DFT results

| Crystal | Space group | System | Functional | Remark | Result | experiment |
|---|---|---|---|---|---|---|
| L10 NiPt | P4/mmm, No. 123 | - | vdW-DF-cx | - | electronic density of states near the Fermi level (within about 0.2 eV) 1.557 states/eV per atom; average electron speed at the Fermi level 3.183 10⁵ m/s; spin polarization near E_F -49.32 %; maximum spin magnetic moment on a single atom 0.713 μB | Ni0.5Pt0.5 (alloy, Fm-3m): ordered moment 0.28 μB (for Ni, magnetic diffuse neutron scattering) |
| rhombohedral BiFeO3 | R3c | Pb substituting for Fe, 1 in 6 | PBE | - | cell length a 5.702 Å; unit cell dimension c 14.43 Å; mean distance between the dopant and its 6 nearest neighbours 2.330 Å; relative variation of the volume per atom 6.043 % | - |
| WTi3Si4 | Pmm2 | neutral N interstitial, under -0.5% of biaxial strain in the (001) plane ({10-10} on the underlying hexagonal axes), 32-atom cell | PBE | - | electronic density of states near the Fermi level (within about 0.4 eV) 0.560 states/eV per atom | - |
| SrPbNb2O6 | Fm-3m, No. 225 | - | MACE-MPA-0 (machine-learned potential) | doubtful: the cell and its end members may not have kept one structure | formation energy referenced to the Pm-3m phases of PbNbO3 and SrNbO3 -2.194 meV/atom | - |
| AuCuSnBi | P3m1, No. 156 | - | PET-MAD-S 1.6 (machine-learned potential) | - | Hill-averaged shear modulus G_H 25.85 GPa; modulus of elasticity (Hill average) 70.14 GPa; C11 115.8 GPa; C12 67.99 GPa; C13 59.27 GPa; C33 129.8 GPa | - |
| AuCrS2 | R-3m, No. 166 | neutral sulfur vacancy, 32-atom supercell, elemental reference states | PBEsol | - | formation enthalpy 2.36 eV | - |
| HfSi | P63/mmc | - | PW91 | doubtful | electronic density of states near the Fermi level (within about 0.2 eV) 0.298 states/eV per atom; average electron speed at the Fermi level 4.718 10⁵ m/s | - |
| Ta2VC3 | Immm, No. 71 | - | r2SCAN | - | average volume per atom 10.5 Å^3/atom | - |
| TlSe-type TlInSe2 | - | - | PET-OMAD-S (machine-learned potential) | - | ΔH_f -0.49 eV per atom | - |
| (110)-oriented L21 MnCo2Si surface | - | d_slab = 3.9 Å | PBE | doubtful: it includes the strain energy of another functional's geometry | surface energy γ 2.09 J m⁻² | - |
| AuCu3-type YIn3 | - | neutral yttrium vacancy, calculated in a cell of 32 atoms | PBEsol | doubtful | electronic density of states near the Fermi level (within about 0.4 eV) 0.459 states/eV per atom | - |
| alpha-cristobalite SiO2 | P41212 | (001) surface, 5.3 Å film | HSE06@PBE | - | computed min. direct gap 5.313 eV | bulk SiO2 (P42/mnm): optical gap 8.75 eV (single crystal, 290 K, optical absorption threshold) |
| MgZn2HgSe4 | Pmm2, No. 25 | - | HSE06@PBE | - | computed largest energy gap near the Fermi level 1.476 eV; computed HOMO-LUMO energy gap ΔE_HL 1.476 eV | - |
| GaAlN2 | P4/mmm, No. 123 | - | PBEsol | - | average volume per atom 8.9 Å^3/atom | - |
| Hf4Se3STe4 | - | sheet | HSE06 | doubtful: the step to a band edge, which was taken from another method's bands, may not hold here | computed band gap 0.27 eV | - |
| GaAl2B5N8 | Pm, No. 6 | - | PBEsol | - | avg. distance from Al to its 4 NNs 1.806 Å | - |